Calculated properties

DFT-PBE run on monoclinic Pt3Se4Te2 (C2/m, No. 12) finished: atomic volume = 23.5 Å^3/atom
AM05 run on tetragonal SrTiO3 finished: atomic volume = 11.9 Å^3/atom [experimental value: volume = 11.84 Å³/atom (diffraction)]
PET-OMAD-S (machine-learned potential) run on monoclinic ScAl4InN6 (Cm, No. 8) finished: atomic volume = 9.6 Å^3/atom
DFT-PBEsol run on orthorhombic Ag2SeO4 (Fddd, No. 70) finished: atomic volume = 14.5 Å^3/atom [experimental value: volume = 14.60 Å³/atom (diffraction)]
PBE+D3(BJ) run on SiSe2 (Ibam) finished: atomic volume = 27.0 Å^3/atom [experimental value: volume = 28.28 Å³/atom (diffraction)]
rigid-ion Morse (force field) run on triclinic ordered Sn0.25Ge0.25Si0.5O2 (P1, No. 1) finished: atomic volume = 16.7 Å^3/atom
PET-OMAD-S (machine-learned potential) run on monoclinic ordered In0.75Al0.125Ga0.125As0.5Sb0.5 (Pm, No. 6) finished: atomic volume = 29.9 Å^3/atom
MACE-MPA-0+D3(BJ) (machine-learned potential) run on trigonal MgZnPI (P3m1, No. 156) finished: atomic volume = 26.4 Å^3/atom